Calculated properties

CoAgGe in P21/m was studied in DFT (r2SCAN), where its total magnetic moment per atom equals 0.0 μ_B/atom. SiAs2Se7 in P-1 was studied in r2SCAN+rVV10, where its ρ equals 4.29 g/cc, its energy above the convex hull of competing phases equals 25 meV/atom and its cohesive energy equals 3.18 eV atom⁻¹. A (410)-oriented surface of platinum monogermanide in P213 was studied in DFT (r2SCAN) (remark: perhaps lowered by a distortion), where its γ_surf equals 0.6 J m-2. A-site-ordered perovskite BaLaCo2O6 was studied in DFT (r2SCAN), where its largest atomic magnetic moment equals 1.98 μB, its spontaneous magnetization equals 0.48 T, its unsigned degree of spin polarisation at E_F equals 43 % and its FM stabilisation energy against the most favourable competing order equals 81 meV per magnetic atom. In experiments on it, the saturation moment per atom is 0.4 μB (5 K, SQUID magnetometry). Within DFT (r2SCAN), Nb2Fe3Sn in P63/mmc is found to have a total magnetic moment per atom of 0.0 μ_B/atom. NiMn2WO6 in R3 was studied in r2SCAN+U, where its formation energy from the elements equals -2.0 eV atom⁻¹. Within PBEsol+DMFT at 600 K with a fixed double counting, paramagnetic, Zr2TiBi in I4/mcm (double counting: fixed, bands: pbesol, kelvin: 600) is found to have a band gap of the paramagnetic state from DMFT of 0.0 eV, a mass enhancement m*/m from DFT+DMFT of 1.11, a linear specific-heat coefficient γ (DMFT, per f.u.) of 11.7 mJ/(mol K²), a maximum persistent local moment μ_loc (one Cartesian component, paramagnetic DMFT) of 0.39 μB and a largest instantaneous local magnetic moment along one axis from DMFT of 1.72 μB. Zn2MnAlO4(OH)6 in P31m was studied in DFT (r2SCAN), where its ρ equals 2.79 g/cc and its cohesive energy equals 4.09 eV atom⁻¹.